First-principles data

Crystal & Space group & Case & Functional & Remark & top zone-centre optical mode [cm-1] & expt. \\
\hline
GeMoSi & No. 129 & - & DFT-PBEsol & without LO-TO splitting & 400 & - \\
NbMo & Cmme & - & PET-MAD-S 1.6 (machine-learned potential) & without LO-TO splitting & 218 & - \\
Mo$_{2}$NbTi & No. 65 & - & PET-OMat-S (machine-learned potential) & without LO-TO splitting & 222 & - \\
NTiW & No. 129 & - & DFT-PBEsol & without LO-TO splitting & 547 & - \\
α-Sn & Fd-3m & +1% biaxial strain in the (001) plane & DFT (r2SCAN) & without LO-TO splitting & 186 & Sn (diamond cubic (alpha-Sn), Fd-3m): highest zone-centre phonon = 198 cm⁻¹ (film, 300 K, Raman spectroscopy) \\
ceria (CeO2) & Fm-3m & at 10 GPa & DFT-PBEsol & without LO-TO splitting & 467 & CeO2 (cubic fluorite, Fm-3m) at ambient pressure: highest zone-centre phonon = 462 cm⁻¹ (powder, Raman spectroscopy) \\
WTaCuAl5 & P4/mmm & - & DFT-PBEsol & without LO-TO splitting & 378 & - \\
Au$_{2}$BaS$_{2}$ & No. 139 & - & PET-OMat-S (machine-learned potential) & without LO-TO splitting & 212 & - \\
fluorite-type BaF$_{2}$ & - & under uniaxial strain of +2.4% in the [001] direction & DFT-PBEsol & without LO-TO splitting & 249 & unstrained BaF2 (fluorite, Fm-3m): highest zone-centre phonon = 240.9 cm⁻¹ (single crystal, 300 K, Raman spectroscopy) \\
L12 Al$_{3}$Sc & No. 221 & - & DFT-PBEsol & without LO-TO splitting & 337 & - \\
O$_{8}$Rb$_{3}$Ta & No. 121 & - & PET-OMAD-S (machine-learned potential) & without LO-TO splitting & 885 & highest zone-centre phonon = 831 cm⁻¹ (powder, room-temperature Raman) \\
B2 AlRu & - & - & WC & without LO-TO splitting & 319 & - \\
zircon-type LuO$_{4}$P & No. 141 & - & DFT-PBEsol & without LO-TO splitting & 1041 & highest zone-centre phonon = 1069 cm⁻¹ (single crystal, polarized micro-Raman at room temperature) \\
CN$_{2}$Ta$_{2}$W & No. 156 & - & PET-MAD-S 1.6 (machine-learned potential) & without LO-TO splitting & 730 & - \\
Mo3Cu & Pm-3m & - & DFT-PBEsol & without LO-TO splitting & 257 & - \\
B11 TiAg & P4/nmm & - & PET-OMAD-S (machine-learned potential) & without LO-TO splitting & 287 & - \\
rutile GeO2 & P42/mnm & at 8 GPa & PET-OMAD-S (machine-learned potential) & without LO-TO splitting & 850 & GeO2 (rutile, P42/mnm) at ambient pressure: highest zone-centre phonon = 870 cm⁻¹ (single crystal, nonpolarized backscattering Raman) \\
hcp Cd & P63/mmc & +1.6% uniaxial strain along [0001], other dimensions held & PET-OMat-S (machine-learned potential) & doubtful: it relaxed to a cell whose proportions differ from the given one's by over 8%; without LO-TO splitting & 87 & - \\
hexagonal close-packed Ti & - & -1.6% biaxial strain parallel to (0001) & DFT-PBEsol & without LO-TO splitting & 197 & - \\
Al$_{2}$InN$_{3}$ & No. 119 & - & DFT-PBEsol & without LO-TO splitting & 714 & - \\
N$_{2}$Ti$_{2}$WZr & No. 38 & - & PET-OMAD-S (machine-learned potential) & without LO-TO splitting & 680 & - \\
calcite BLuO$_{3}$ & - & - & PET-OMAD-S (machine-learned potential) & without LO-TO splitting & 1193 & - \\
InLiSi & No. 216 & - & DFT-PBEsol & without LO-TO splitting & 300 & - \\
rock salt BiSc & - & - & DFT-PBEsol & without LO-TO splitting & 196 & - \\